Calculated properties

1. VFePtPd (I-4m2): mBEEF (remark: doubtful) D(E) averaged from about 0.2 eV below to about 0.2 eV above E_F 0.642 states/eV per atom, average Fermi velocity 2.970 10⁵ m/s, spin polarisation of the electronic states near the Fermi level -62.01 %, maximum site-projected spin moment 3.060 μB
2. LaFBr2 (P63/mmc), +1.5% uniaxial strain along [11-20], other dimensions held: HSE06+D3 computed energy gap 5.1 eV
3. tetragonal VPd₂Ag (P4/mmm, tetragonal): PBEsol formation enthalpy -0.2 eV/atom
4. monoclinic K₂CrOCl₅ (Cm, monoclinic): HSE06 magnetic moment 0.1 μ_B/atom
5. cubic LiMgHgSb (F-43m, cubic): r2SCAN mean atomic volume 22 Å^3/atom
6. Y3LiAl2 (P4/mmm), on the lattice of Sc3LiAl2: HSE06 D(E) averaged from about 0.2 eV below to about 0.2 eV above E_F 0.351 states/eV per atom
7. h-MgO, under biaxial strain of -0.75% in the (11-20) plane: r2SCAN mean atomic volume 11 Å^3/atom [expt.: unstrained MgO (Fm-3m): volume = 9.31 Å³/atom (296 K, diffraction)]
8. orthorhombic Ir₆Cu₃MgZn₂ (Cmm2, orthorhombic): HSE06 D(E) averaged from about 0.4 eV below to about 0.4 eV above E_F 0.507 states/eV per atom, E_mix (ref. Ir₂CuZn and Ir₂CuMg, both P4mm) -9.501 meV atom⁻¹
9. Al4NAsSb2 (R3m): PET-OMAD-S (machine-learned potential) elastic modulus C11 -552.9 GPa, elastic modulus C12 692.4 GPa, elastic modulus C13 42.63 GPa, elastic modulus C33 150.4 GPa, elastic modulus C44 1.57 GPa
10. monoclinic ScAgS₂ (C2, monoclinic): PET-OMat-S+D3(BJ) (machine-learned potential) Voigt–Reuss–Hill shear modulus 25.94 GPa, VRH Young's modulus 69.97 GPa, Hill-averaged Poisson ratio 0.349, longitudinal sound velocity v_l (polycrystalline) 4.868 km s⁻¹, polycrystalline transverse sound velocity 2.345 km s⁻¹, elastic-constant Debye temperature T_D 293.6 K
11. CoPd5 (P-62m), +2.25% biaxial strain in the (10-10) plane: HSE06 computed energy gap 0.0 eV
12. tetragonal HfMnAu₄ (P4/mmm, tetragonal), external pressure of 8 GPa: PBEsol mean atomic volume 16 Å^3/atom
13. triclinic CuPbAsO₄ (P-1, triclinic): PBEsol lowest optical phonon frequency at Γ (imaginary shown as negative) 49.49 1/cm, mean electronic dielectric constant ε_∞ 4.818, n_∞ (orientational average) 2.195
14. tetragonal AgInSnSe₄ (I-4, tetragonal): PBEsol computed smallest valence-to-conduction band gap at the same k-point 0.498 eV
15. triclinic RbCdIrI₂Br₂Cl₂ (P1, triclinic): PBEsol mean atomic volume 34 Å^3/atom
16. tetragonal CaZnRuSi₂ (I-4m2, tetragonal): PBEsol formation enthalpy -0.5 eV/atom
17. Ti2Nb3Fe (R-3m): HSE06 D(E) averaged from about 0.4 eV below to about 0.4 eV above E_F 0.519 states/eV per atom, highest zone-center phonon frequency of the computed cell 340.2 1/cm
18. monoclinic TlAu₂Sb (Pm, monoclinic): PBEsol (remark: doubtful) average Fermi velocity 8.850 10⁵ m/s
19. orthorhombic Li₂BaGeSe₂S₂ (Fmm2, orthorhombic), keeping the Li₂PbGeSe₂S₂ lattice: r2SCAN lowest optical phonon frequency at Γ (imaginary shown as negative) 71.22 1/cm
20. orthorhombic Cs₂TlCl₃ (Immm, orthorhombic), +1.5% biaxial strain in (001), no Poisson relaxation: WC computed smallest valence-to-conduction band gap at the same k-point 4.055 eV
21. KGaBr3 (C2/m): HSE06 computed energy gap 4.1 eV
22. Zr3Mo (Immm): LDA (VWN) D(E) averaged from about 0.2 eV below to about 0.2 eV above E_F 1.101 states/eV per atom, average Fermi velocity 3.558 10⁵ m/s
23. tetragonal Nb₂Al (I4/mmm, tetragonal): HSE06 D(E) averaged from about 0.2 eV below to about 0.2 eV above E_F 0.859 states/eV per atom, average Fermi velocity 3.184 10⁵ m/s
24. PtRh2 (Cmcm): PET-OMAD-S (machine-learned potential) (remark: without LO-TO splitting) highest-frequency Γ mode without LO–TO splitting 219 1/cm
25. 1T-HfS2 (P-3m1), +2.4% uniaxial strain along [1-100]: rev-vdW-DF2 lowest optical phonon frequency at Γ (imaginary shown as negative) 141.1 1/cm, directionally averaged lattice thermal conductivity κ_L at room temperature 11.24 W/(m K), κ_L perpendicular to c at room temperature 15.27 W/(m K), lattice thermal conductivity κ_L along c at room temperature 3.187 W/(m K), κ_l,avg (300 K, no isotope scattering) 11.31 W/(m K)
26. cubic Li₂PtGa (F-43m, cubic): r2SCAN length of lattice vector a 6.015 Å, density 8.506 g/cm3, average distance from each atom to its closest neighbor 2.605 Å [expt.: a = 6.069 Å (diffraction)]
27. monoclinic RbGeH₃ (P2₁/m, monoclinic): HSE06 mean atomic volume 19 Å^3/atom
28. orthorhombic MnS (Cmc2₁, orthorhombic): PBEsol+U magnetic moment 0.0 μ_B/atom
29. tetragonal In₂SbTe (P4/mmm, tetragonal): PET-OMAD-S (machine-learned potential) (remark: without LO-TO splitting) highest-frequency Γ mode without LO–TO splitting 132 1/cm
30. tetragonal GaGe₂Sb (I-42d, tetragonal): LDA formation enthalpy 0.0 eV/atom
31. orthorhombic Hf₃C (Immm, orthorhombic): r2SCAN D(E) averaged from about 0.2 eV below to about 0.2 eV above E_F 0.732 states/eV per atom, average Fermi velocity 3.432 10⁵ m/s
32. hexagonal YSH (P6₃/mmc, hexagonal), keeping the CeSH lattice: HSE06 computed energy gap 2.7 eV